Simulation summary

crystal & space group & theory & result & experimental value \\
\hline
Sn$_{2}$CoBr$_{6}$ & C2/c, no. 15 & r2SCAN+U+rVV10 & bromine 4p band centre (filled states only, valence band top at zero) -2.42 eV & - \\
GeB$_{3}$ & Imma, no. 74 & r2SCAN & m$_{e}$* along b 0.34 m₀; conduction-band effective mass along c 0.73 m₀; electron effective mass along a 1.6 m₀ & - \\
Cs$_{2}$U$_{3}$H$_{4}$P$_{6}$O$_{20}$ & C2/m, no. 12 & r2SCAN+U shifted to the HSE06 gap & refractive index at 21° from [001] at a wavelength of 589 nm 1.65; refractive index at 589 nm in a direction 12° from the a axis 1.68; refractive index along the b axis at 589 nm 1.69 & - \\
Al$_{2}$Fe$_{8}$Si & C2/m, no. 12 & r2SCAN & relative change in magnetic moment per unit volumetric strain, (dM/M)/(dV/V) 0.81; bulk modulus 149 GPa & - \\
Ca2NpMoO6 & P21/c & r2SCAN+U & energy above hull (E$_{hull}$) 58 meV per atom; mass per unit volume 6.38 g cm⁻³ & - \\
Ga$_{4}$Pd$_{3}$IrLa$_{2}$ & P-4m2, no. 115 & r2SCAN & heat of formation -0.86 eV atom⁻¹ & - \\
InAu$_{2}$Tm$_{2}$ & P4/mbm, no. 127 & r2SCAN & colour parameter L* 80; color coordinate a* 10; b* value 12; CIELAB chroma C* 15 & - \\
La$_{8}$Ge$_{5}$Se & I-4, no. 82 & r2SCAN & plasma frequency 1.55 eV; Fermi velocity v$_{F}$ (rms) 1.99 ×10⁵ m/s; product of resistivity and mean free path 44.9 ×10⁻¹⁶ Ω m²; plasma frequency along the direction where it is lowest 1.52 eV; highest plasma frequency ω$_{p}$ in any direction 1.61 eV; best-axis ρλ 41.8 ×10⁻¹⁶ Ω m² & - \\
Mn$_{3}$SrP$_{2}$ & C2/m, no. 12 & r2SCAN & maximum spin moment within an atomic sphere 3.54 μB & - \\
BaNb$_{2}$O$_{6}$ (barium metaniobate) & P4/m, no. 83 & HSE06 & computed smallest direct gap 3.75 eV; computed band-gap energy (incl. SOC) 3.22 eV & BaNb2O6 (C2221): band gap = 3.84 eV (powder, diffuse reflectance), band gap = 3.77 eV (powder, diffuse reflectance) \\
La$_{3}$Ge$_{5}$ & Cmcm, no. 63 & r2SCAN & DOS(E$_{F}$) 0.65 per eV per atom & - \\
WTaMnO$_{6}$ & P4$_{2}$nm, no. 102 & r2SCAN+U & d$_{NN}$(W–O) 1.91 Å; d$_{NN}$(Ta–O) 1.95 Å; d$_{NN}$(Mn–O) 2.09 Å & - \\
Pt$_{9}$RhLa$_{2}$ & Cmmm, no. 65 & r2SCAN & number of electrons in occupied 5d states per La atom 2.0; occupied La 5d band centre relative to E$_{F}$ -3.31 eV; number of electrons in occupied 4f states per La atom 0.2; occupied La 4f band centre relative to E$_{F}$ -2.14 eV; number of electrons in occupied 4d states per Rh atom 8.2; occupied Rh 4d band centre relative to E$_{F}$ -2.39 eV & - \\
SrOs4Sb12 & Im-3 & r2SCAN & unscreened Drude plasma energy 2.02 eV; lowest plasmon frequency 16.33 eV; solar energy absorption of an opaque layer 57 %; luminous transmittance of a 10 nm thick film 21 %; mean imaginary dielectric constant ε₂ due to interband transitions at wavelengths of 800 to 2500 nm 7.4 & - \\
PdGeTe4 & Cmc21 & r2SCAN+rVV10 & number of electrons in occupied 4d states per Pd atom 9.1; occupied Pd 4d band centre relative to E$_{F}$ -4.10 eV; number of electrons in occupied 4s states per Ge atom 1.6; occupied Ge 4s band centre relative to E$_{F}$ -9.00 eV; number of electrons in occupied 4p states per Ge atom 2.4; number of electrons in occupied 5s states per Te atom 1.9 & - \\
RhPd$_{2}$Cs$_{2}$S$_{4}$ & Fmmm, no. 69 & HSE06 & computed band gap E$_{g}$ 1.36 eV & - \\